Simulation summary

MoV2 (I41/amd)
functional: DFT-r2SCAN
lattice constant a: 4.933 Å
lattice constant c: 6.978 Å
density: 7.739 g/cm³
mean distance to the nearest neighbour: 2.608 Å
mean distance from Mo to its 16 nearest neighbours: 2.925 Å

V3Ti (Cmmm)
functional: DFT-PBEsol
lattice constant a: 4.246 Å
lattice constant b: 4.228 Å
lattice constant c: 6.172 Å
density: 6.016 g/cm³
mean distance to the nearest neighbour: 2.576 Å
mean distance from Ti to its 8 nearest neighbours: 2.710 Å

HfTiWC2 (R3m)
functional: DFT-r2SCAN
lattice constant a: 3.122 Å
lattice constant c: 22.25 Å
density: 11.52 g/cm³
mean distance to the nearest neighbour: 2.171 Å

cobalt monophosphide (CoP) (Pnma)
functional: DFT-r2SCAN
lattice constant a: 5.023 Å
lattice constant b: 3.252 Å
lattice constant c: 5.505 Å
density: 6.641 g/cm³
mean distance to the nearest neighbour: 2.178 Å
lab value: a = 5.076, b = 3.281, c = 5.599 Å (diffraction, on the paper's own axes), density 6.24 g/cm³ (MnP type)